Computed values

With DFT-LDA, we obtain for RuVO4(010) [No. 65] (film thickness 9.9 Å) a work function Φ of 6.4 eV. Calculations on D023 ZrAl3(100) [No. 139] (film thickness 4.0 Å) with DFT (PBEsol) yield a work function Φ of 4.0 eV. Experiment gives ZrAl3 (phase not stated) a work function of 3.31 eV (1400 K, approximate). Calculations on the (010) surface of HfPtGe2 [Pmn21] (11.5 Å film) with DFT-LDA yield a work function Φ of 3.8 eV. Calculations on Zr2Ni(101) [No. 140] (film thickness 4.0 Å) with DFT (PBE) yield a work function Φ of 2.9 eV. Calculations on a two-dimensional crystal of PtTe [No. 166] (3-layer) with rev-vdW-DF2 yield a work function Φ of 4.8 eV. With DFT-LDA, we obtain for MoSn2(0001) [No. 180] (film thickness 12.3 Å) a work function Φ of 4.5 eV. Calculations on tetragonal WSi2(001) (film thickness 15.6 Å) with DFT (PBEsol) yield a work function Φ of 4.5 eV. Experiment gives WSi2 (I4/mmm) a work function of 4.7 eV (approximate mid-value of reported values). Calculations on the (010) surface of ScNbSi4 [Amm2] (7.3 Å film) with DFT-LDA yield a work function Φ of 4.7 eV. Calculations on IrPtO4(100) [No. 113] (film thickness 4.6 Å) with DFT (PBE) yield a work function Φ of 6.4 eV. Calculations on a two-dimensional crystal of rhombohedral GeSe [No. 160] (3-layer) with rev-vdW-DF2 (remark: doubtful) yield a work function Φ of 5.3 eV. As measured, GeSe (Pnma) has a work function of 5.27 eV (photoemission). With DFT (PBEsol), we obtain for FeB-type YPt(010) (film thickness 4.5 Å) a work function Φ of 3.6 eV. Calculations on lead incorporated on the antimony sublattice in a sheet of SbNbSe4 (+3% in-plane biaxial strain, 16.7% Pb doping) with DFT (PBE) yield a work function Φ of 5.5 eV. Calculations on In(0001) [No. 194] (film thickness 5.5 Å) with revPBE yield a work function Φ of 3.8 eV. Measurements on In (phase not stated) find a work function of 4.12 eV (polycrystal or average over low-index faces). Calculations on Pd4S(100) [No. 114] (film thickness 5.2 Å) with DFT (PBE) yield a work function Φ of 5.1 eV. With rev-vdW-DF2, we obtain for a neutral selenium-on-antimony antisite defect in a sheet of GeBiSbSe4 (28-site supercell) (remark: doubtful) a work function Φ of 5.4 eV. Calculations on ordered PtGe0.5Si0.5(100) [No. 31] (film thickness 3.6 Å) with DFT (PBEsol) (remark: doubtful) yield a work function Φ of 4.9 eV.